Calculated properties

compound; symmetry; case; experimental value; method; remark; computed minimum direct band gap [eV]
HfSiC2; P3m1; -; -; HSEsol; -; 1.327
HfS2; I-42d; -; -; DFT-HSE06; -; 3.148
Sb2STe2; -; 2D sheet, +1.5% equibiaxial in-plane strain; -; HSE06@PBE; doubtful: the k-points may have missed a band edge, or a crossing of bands; 1.313
Zn2CdMgO4; P3m1; 4 GPa; -; DFT (LDA); -; 0.579
ordered W0.75Mo0.25O3; P4; (001) in-plane biaxial strain of -2%; -; HSE06@PBE; -; 2.572
stishovite (SiO2); -; -; optical gap 8.75 eV (single crystal, 290 K, optical absorption threshold); GW (G0W0@PBE); -; 7.535
ordered In0.25Al0.75N; Pm; -; -; GLLB-SC; -; 3.457
ordered Sc0.5Ga0.5N; R-3m; -; -; GW (G0W0@PBEsol); -; 4.069
ordered WS1.5Se0.5; -; 2D sheet; -; PBE0@PBE; -; 3.010
Mg3STe2; P3m1; -; -; GLLB-SC; -; 3.646
ordered In0.5Ga0.5N; R-3m; -; In0.5Ga0.5N (alloy, wurtzite, P63mc): band gap 1.75 eV (film, 295 K, optical absorption); DFT-PBE; -; 0.512
GaInAu2O4; C2/m; -1% uniaxial deformation along [001]; -; DFT-r2SCAN; -; 0.406
InGaAl2O6; Cm; +4.5% biaxial strain in the (010) plane, other dimensions held; -; DFT-PBEsol; -; 2.206
cubic perovskite HfPbO3; -; starting from the Pm-3m structure; HfPbO3 (perovskite, Pbam): band gap 3.4 eV (optical measurement); HSE06@PBE; -; 3.520
β-Sc3LaB4O12; R32; uniaxially strained by -3% along [1-100], zero transverse strain; -; DFT-PBEsol; -; 4.593
zinc-blende SnC; -; -; -; BLYP; -; 0.255